DFT results

CuInSe2 (copper indium selenide) (P3m1, No. 156) by r²SCAN+rVV10 => shear modulus 10 GPa, Young's modulus 30 GPa [measured: CuInSe2 (I-42d): shear modulus 21.81 GPa (polycrystal, 295 K, from pulse-echo speeds of sound), Young's modulus 58.94 GPa (polycrystal, 295 K, from pulse-echo speeds of sound)]
CuSn2As3 (Cmc21, No. 36) by r²SCAN+rVV10 => shear modulus 21 GPa, Young's modulus 57 GPa